Measurements on Li2CO3 (C2/c) find a formation enthalpy of -1200 kJ/mol (thermochemical compilation). With DFT (PBEsol), we obtain for zabuyelite (Li2CO3) (C2/c) an energy of formation of -1.96 eV per atom.

With B3LYP, we obtain for half-Heusler FeNbSb an isotropic shear modulus of 80.4 GPa, an isotropic Young's modulus of 208 GPa, an isotropic Poisson's ratio of 0.295, an elastic constant C11 of 323 GPa, an elastic constant C12 of 92.3 GPa and an elastic constant C13 of 92.3 GPa.

In the lab, InCl (P213) shows a volume of 29.56 Å³/atom (diffraction). With MACE-MPA-0 (a learned potential that was trained on PBE), at its own relaxed structure and not DFT's, we obtain for α-InCl (P213) a volume of 32.0 Å³ per atom.

Measurements on Mn2ZnO4 (I41/amd) find a formation enthalpy of -1337 kJ/mol (hetaerolite, 298.15 K). With LAK, we obtain for spinel Mn2ZnO4 an energy of formation of -2.08 eV per atom.

When Co3Lu (R-3m) is measured, a = 4.955, c = 24.101 Å (PuNi3 type, X-ray diffraction). With hybrid DFT (HSE06), we obtain for Co3Lu (R-3m) a lattice constant a of 5.136 Å and a lattice constant c of 23.691 Å.

With BEEF-vdW, we obtain for rock-salt PdH an isotropic shear modulus of 36.0 GPa, an isotropic Young's modulus of 100 GPa, an isotropic Poisson's ratio of 0.394, an elastic constant C11 of 180 GPa, an elastic constant C12 of 147 GPa and an elastic constant C13 of 147 GPa.

In experiments on MnI2 (P-3m1), the formation enthalpy is -242.7 kJ/mol (298 K). Calculations on MnI2 (P-3m1) with DFT (PBE) yield an energy of formation of -0.44 eV per atom.

With HSEsol, we obtain for monoclinic Li2ZrO3 (C2/c) a volume of 9.8 Å³ per atom.

Calculations on InCsTe2 (C2/c) (on the r2SCAN+rVV10 structure) with DD-r²SCANH with spin-orbit coupling yield a computed least direct gap of 2.63 eV.

Calculations on NiTiSb (F-43m) with LAK (remark: in its own antiferromagnetic order) yield a net moment of 0.00 μB per atom.

Measurements on Sb2Te3 (R-3m) find a band gap of 0.3 eV (rhombohedral). With evGW0, we obtain for rhombohedral Sb2Te3 (on the r2SCAN+rVV10 structure) a computed band gap of 0.46 eV.

When BaF2 (Fm-3m) is measured, the refractive index is 1.48 (average index). With r²SCAN with spin-orbit coupling, by independent particles and with the shift to HSE06's gap, at 589 nm, we obtain for cubic BaF2 (Fm-3m) (on the r2SCAN structure) a refractive index of 1.51 and a birefringence of 0.000.

Calculations on BiCuOSe (P4/nmm) with r²SCAN, corrected for spin-orbit coupling yield an energy of formation of -0.62 eV per atom.

Calculations on TlTiO5P (Pna2_1) with RPBE yield an energy of formation of -2.21 eV per atom.

Experimentally, V6O13 (C2/m) has a formation enthalpy of -1062 kcal/mol (298 K). With HSE06+D3, we obtain for V6O13 (C2/m) an energy of formation of -2.40 eV per atom.

With DFT (r2SCAN), we obtain for Cu2PbO2 (C2/c) a cohesive energy of 4.05 eV per atom.